| formula | space group | system | theory | volume [Å³ per atom] | measured |
|---|---|---|---|---|---|
| Ba2TiSnO6 | Fm-3m | at 8 GPa | optB88-vdW | 13.2 | - |
| ScGaN2 | P4/mmm | +0.8% uniaxial strain along [110] | PET-MAD-S 1.6+D3(BJ) (machine-learned potential) | 10.4 | - |
| CoNiCuSn | P21/m | +1.5% uniaxial strain along [001] | MACE-MPA-0 (machine-learned potential) | 13.4 | - |
| Ga3P2Sb | P2/m | - | MACE-MPA-0 (machine-learned potential) | 19.1 | - |
| Zn7S2Se5 | R3m | - | Stillinger-Weber (force field) | 21.9 | - |
| NbW5 | Cmmm | - | DFT-LDA | 15.7 | - |
| GeSi2O6 | C222 | - | r²SCAN | 14.5 | - |
| Al2InGaO6 | P-6m2 | - | SevenNet-0 (machine-learned potential) | 11.2 | - |
| V5B2Si | I4/mcm | +3% uniaxial strain along [110] | GGA-PBEsol | 11.2 | unstrained V5B2Si (I4/mcm): volume 11.38 Å³/atom (diffraction) |
| AuCu2Sn | Pmmn | - | GGA-PBEsol | 15.4 | - |
| AgBiF4 | R-3m | - | r2SCAN+D3(BJ) | 15.4 | - |
| ZnSiN2 | P21/c | -0.5% biaxial strain in the (001) plane | DFT-LDA | 10.5 | - |
| PtPdSi2 | Pmn21 | -1.5% uniaxial strain along [100] | r²SCAN | 14.9 | - |
| LaLuAl2O6 | P4/mmm | at 1.5 GPa | PET-OMat-S (machine-learned potential) | 10.4 | - |
| ZnSiPBi | R3m | at 0.5 GPa | GGA-PBE | 24.9 | - |
| low cristobalite (SiO2) | - | - | PET-OMat-S+D3(BJ) (machine-learned potential) | 13.9 | volume 14.40 Å³/atom (338 K, diffraction) |